Calculated properties

Sn4Ge2S3Te3 in P3m1
functional: HSE06 hybrid DFT
remark: doubtful: the gap is so narrow that the bands may be crossed or inverted
calculated E_g^dir: 0.508 eV

Co3Ge in Pm-3m
functional: GGA-PBEsol
net magnetization: 0.70 μB per atom

W in Pm-3n, uniaxial strain ε = -0.5% along [110]
functional: GGA-PBEsol
strain energy per atom: 0.443 meV atom⁻¹
uniaxial stress (+ tensile, − compressive): -1.693 GPa

TiMnFe2Ir2Al2 in I-4
functional: PET-OMat-S (machine-learned potential)
volume per atom: 13.0 Å3/atom

Pt5Ni4Cu in P4/mmm
functional: EAM (force field)
bulk modulus B_0: 211 GPa

Ca2ScNbO6 in Fm-3m
functional: SevenNet-0 (machine-learned potential)
volume per atom: 13.2 Å3/atom

Ir3Ga in Fm-3m
functional: PBEsol+SOC
calculated bandgap energy: 0.00 eV

PdSi2 in I4/mmm
functional: GGA-PBEsol
formation enthalpy: -0.07 eV/atom

Al4B2N2As3P in P1, at 10 GPa
functional: GGA-PBEsol
volume per atom: 13.8 Å3/atom

Bi3AsS3Te3 in Pm
functional: rev-vdW-DF2
remark: doubtful: the gap is so narrow that the bands may be inverted
conduction-band effective mass: 0.26 m_0

LiLa2AgO2S2 in P-4m2
functional: GGA-PBEsol
formation enthalpy: -2.32 eV/atom

Cr8Al in I4/mmm, uniaxial strain ε = -0.5% along [001]
functional: GGA-PBEsol
volume per atom: 11.4 Å3/atom

TiTaNiSi5 in P4/mmm
functional: PBEsol+DMFT
maximum PM-phase persistent d-shell moment: 0.091 μ_B
max. instantaneous d moment: 1.643 μ_B
quasi-particle mass in units of the bare band mass: 1.072

Y2ScAlO6 in R-3
functional: HSE06 hybrid DFT
calculated E_g^dir: 6.021 eV
median photon energy of the optical transitions: 10.32 eV

CdSnAsP in P1
functional: PET-OMat-S (machine-learned potential)
volume per atom: 27.8 Å3/atom

Hf2RuNiBi2 in I-42d
functional: r2SCAN meta-GGA
Θ_D (elastic): 269.7 K

NpS in Fm-3m
functional: r2SCAN meta-GGA
remark: doubtful; without LO-TO splitting
highest optical phonon frequency at Γ: 272 cm⁻¹

TiPdGe in P-62m, uniaxial strain ε = -1% along [1-100]
functional: GGA-PBEsol
volume per atom: 15.2 Å3/atom
experiment: unstrained TiPdGe (P-62m): volume 15.52 Å³/atom (293 K, diffraction)

Ti2IrPtCu2Al2 in P-4m2
functional: M06-SX
electronic density of states near the Fermi level (within about 0.2 eV): 0.383 states/eV per atom

CuTlS2 in P-4m2
functional: B3LYP
calculated E_g^dir: 0.373 eV

ZrSi2-type HfGe2, +2% uniaxial deformation along [001], cell otherwise fixed
functional: GGA-PBEsol
electronic density of states near the Fermi level (within about 0.2 eV): 0.284 states/eV per atom
strain energy per atom: 4.585 meV atom⁻¹
uniaxial stress (+ tensile, − compressive): 4.250 GPa

W2TiMoS8 in Pmm2
functional: rev-vdW-DF2
volume per atom: 18.2 Å3/atom

YbMn2Ga2 in I4/mmm
functional: MS-B86bl
remark: not the ground state; 4f moments left out
net magnetization: 1.20 μB per atom

KGaPbS4 in I-4, at the lattice parameters of KGaSnS4
functional: SCAN
directionally averaged hole effective mass (harmonic mean): 1.516 m_0

MnAl2Ga in P63/mmc, moments alternating up-down-up-down
functional: GGA-PBEsol
lattice parameter along the a axis: 4.121 Å
c-axis length: 7.907 Å
volumetric mass density: 5.103 g/cm^3
average nearest-neighbour interatomic distance: 2.479 Å

Pb2Sn2ZnS5 in R3m
functional: GGA-PBEsol
electronic density of states near the Fermi level (within about 0.2 eV): 0.039 states/eV per atom

IrMn in P4/mmm, under biaxial strain of +1.5% in the (001) plane, other dimensions fixed
functional: GGA-PBEsol
electronic density of states near the Fermi level (within about 0.4 eV): 1.020 states/eV per atom
largest single-site spin moment (m_max): 2.233 μ_B
orbital magnetic moment of the most magnetic element: 0.069 μ_B
strain energy per atom: 9.520 meV atom⁻¹
avg. in-plane stress (+ = tension): 7.802 GPa

ordered Mg0.5Zn0.5Se in P3m1, uniaxial strain ε = +1.5% along [0001]
functional: r2SCAN meta-GGA
lattice parameter along the a axis: 4.081 Å
c-axis length: 20.47 Å
volumetric mass density: 4.179 g/cm^3
average nearest-neighbour interatomic distance: 2.497 Å
minimum first-shell distance around Mg: 2.535 Å
distance from magnesium to the furthest atom in its first coordination sphere: 2.596 Å

HfPdMn in I4mm
functional: GGA-PBEsol
lattice parameter along the a axis: 3.237 Å
c-axis length: 9.193 Å
volumetric mass density: 11.72 g/cm^3
average nearest-neighbour interatomic distance: 2.737 Å

Pb2FeTaO6 in P4/mmm, biaxially strained by -2.4% in the (110) plane
functional: r2SCAN meta-GGA
remark: not the ground state
net magnetization: 0.48 μB per atom

BeAs2 in C2/c, external pressure of 12 GPa
functional: TM
remark: doubtful
conduction-band effective mass: 0.36 m_0

CoAg2Cu3Sn6 in P3m1
functional: r2SCAN meta-GGA
volume per atom: 19.7 Å3/atom